Calculations on Bi<sub>3</sub>CuLa<sub>5</sub> (P6<sub>3</sub>/mcm) with r2SCAN+rVV10 yield an enthalpy of formation of -0.90 eV/atom.
With r2SCAN+U, we obtain for a (100)-oriented surface of spinel nickel orthogermanate a surface energy σ of 1.66 J/m².
Calculations on S<sub>2</sub>SeZn<sub>3</sub> (Imm2) with HSE06 yield a calculated E<sub>g</sub>^dir of 2.92 eV and a calculated E<sub>g</sub>^SOC of 2.87 eV.
Calculations on langasite-type Fe<sub>3</sub>O<sub>14</sub>Si<sub>2</sub>Sr<sub>3</sub>Ta with r2SCAN yield an average volume per atom of 13.4 Å³/atom.
Calculations on a (001)-oriented surface of CaRh<sub>3</sub>Sc<sub>2</sub> (P4/mmm) with r2SCAN yield a work function of 2.38 eV.
Calculations on molybdenum oxide trifluoride (MoOF<sub>3</sub>) (Imm2) with HSE06+D3 yield a calculated band-gap energy of 2.84 eV.
Calculations on Cu incorporated on the Hg sublattice (CuHg) in Ga<sub>4</sub>HgP<sub>4</sub>Se (R3m) with a hydrogen-like model (on r2SCAN's band mass) (remark: a hydrogen-like estimate) yield an acceptor ionisation energy (E<sub>A</sub> − E<sub>V</sub>) of 0.05 eV and a depth of the defect's deepest level from the nearer band edge of 0.05 eV.
Calculations on a (1-11)-oriented surface of Cu<sub>2</sub>SeTe<sub>2</sub> (P-1) with r2SCAN yield a surface energy σ of 0.18 J/m².
With HSE06+D3, we obtain for S<sub>16</sub>TaTe<sub>7</sub> (R-3m) a calculated band-gap energy of 0.00 eV.
Calculations on FePd<sub>2</sub> (I4/mmm) with r2SCAN yield an average volume per atom of 14.2 Å³/atom.
With r2SCAN+rVV10, we obtain for HfS<sub>4</sub>Sr<sub>2</sub> (Pbca) an average volume per atom of 25.6 Å³/atom.
With r2SCAN, we obtain for B6As (R-3m) a clamped-ion permittivity ε<sub>∞</sub> computed with the r2SCAN functional of 7.40.
Calculations on smirnite (Bi<sub>2</sub>O<sub>5</sub>Te) with HSE06+D3 yield an average volume per atom of 16.0 Å³/atom. In the lab, it shows a volume of 16.48 Å³/atom (diffraction).
With r2SCAN, we obtain for γ-tantalum oxide nitride (remark: no self-trapped carrier was found) a self-trapping energy of the electron polaron of 0.00 eV and a self-trapping energy E<sub>ST</sub> of an electron polaron on a metal or metalloid atom of 0.00 eV.
With RPBE, we obtain for L12 Ni3Ge (Pm-3m) (compare: elements) a volume V from the Hammer–Hansen–Nørskov functional (RPBE) of 11.75 Å³/atom and a RPBE formation energy of -0.260 eV/atom. When Ni3Ge (Pm-3m) is measured, the formation enthalpy is -117 kJ/mol.
Calculations on CoGe<sub>8</sub>Ni<sub>3</sub> (Pm-3m) with r2SCAN yield an average volume per atom of 15.1 Å³/atom.
With PBEsol, we obtain for the (001) surface of UCo3Si2 (C2/m) a surface energy σ of 2.41 J/m².
Calculations on a (112)-oriented surface of La<sub>16</sub>Pd<sub>15</sub>Sb<sub>32</sub>Zn (I-42m) with r2SCAN+rVV10 yield a surface energy σ of 0.96 J/m².
With r2SCAN, we obtain for a neutral N monovacancy (v<sub>N</sub>) in BaN<sub>2</sub>V (Cmce) (N-rich limit) an E<sub>f</sub> of 3.55 eV.
With r2SCAN, we obtain for As<sub>3</sub>GeSi<sub>2</sub> (C2/m) a modulus of rigidity (G) of 17 GPa and a Young's modulus of elasticity of 41 GPa.
With r2SCAN, we obtain for CaN<sub>16</sub>Nb<sub>15</sub> (Fmm2) an incompressibility of 314 GPa.
With r2SCAN, we obtain for a (0001)-oriented surface of Ga<sub>2</sub>O<sub>6</sub>Sr<sub>3</sub> (R-3) a surface energy σ of 0.95 J/m².
With r2SCAN, we obtain for a (01-12)-oriented surface of O<sub>19</sub>Rb<sub>8</sub>Ta<sub>6</sub> (R-3) a surface energy σ of 0.24 J/m².
Calculations on a (110)-oriented surface of BaO<sub>12</sub>Sr<sub>3</sub>Zr<sub>4</sub> (I4mm) with r2SCAN+rVV10 (remark: the crystal distorts in a learned potential) yield a semilocal IP of 6.40 eV and an EA (semi-local DFT) of 2.59 eV.